formula	space group	system	method	result	lab value
Y2InTe4	R-3m, No. 166	-	vdW-DF3-opt2	density 5.75 g/cm³; energy above competing phases 88 meV/atom; states at Fermi level 0.60 per eV per atom	-
MgSb2Te4	R-3m, No. 166	-	HSE06	calculated band gap 0.6 eV	-
(100)-oriented LaInSe2 surface	Amm2, No. 38	-	r2SCAN+rVV10	surface energy 0.8 J/m2	-
K3PtIn	P-6m2, No. 187	compare: mixture	BEEF-vdW against the same mixture relaxed again	energy in BEEF-vdW above the mixture of its competing phases -1 meV per atom	-
chalcopyrite ZnGeP2	I-42d	temperature: 300	Boltzmann equation in PET-MAD, on a structure that the potential relaxed and DFT didn't	share of the lattice thermal conductivity that is tunnelling between modes at 300 K by the Boltzmann equation in a learned potential 0.67 %; share of the heat-carrying phonons' scattering that is by four-phonon collisions at 300 K by the Boltzmann equation in a learned potential 9.7 %; free path beyond which half of the heat is carried at 300 K by the Boltzmann equation in a learned potential 419.7 nm; lattice thermal conductivity along a at 300 K by the Boltzmann equation in a learned potential 40.01 W/(m K); lattice thermal conductivity along b at 300 K by the Boltzmann equation in a learned potential 40.01 W/(m K); lattice thermal conductivity along c at 300 K by the Boltzmann equation in a learned potential 39.06 W/(m K)	thermal conductivity 35 W/(m K) (single crystal, in the basal plane), thermal conductivity 36 W/(m K) (chalcopyrite, single crystal, along c)
ZnGa2GeP4	I-42m, No. 121	-	r2SCAN	volume 20 Å³/atom	-
Na4Cu6O5	P31c, No. 159	temperature: 300	HSE06	lattice thermal conductivity in its best direction at 300 K by the Boltzmann equation in HSE06 1.00 W/(m K); mean lattice thermal conductivity with one isotope of each element at 300 K by the Boltzmann equation in HSE06 0.94 W/(m K); share of the heat-carrying phonons' scattering that is by four-phonon collisions at 300 K by the Boltzmann equation in HSE06 15.5 %; free path beyond which half of the heat is carried at 300 K by the Boltzmann equation in HSE06 11.8 nm; lattice thermal conductivity along a at 300 K by the Boltzmann equation in HSE06 0.91 W/(m K); lattice thermal conductivity along b at 300 K by the Boltzmann equation in HSE06 0.91 W/(m K)	-
WSb2O6	Cmce, No. 64	spin polarisation off	r2SCAN	calculated band gap 1.1 eV	WSb2O6 (P-1): band gap 2.42 eV (nanostructure, UV-vis absorption edge of a suspension)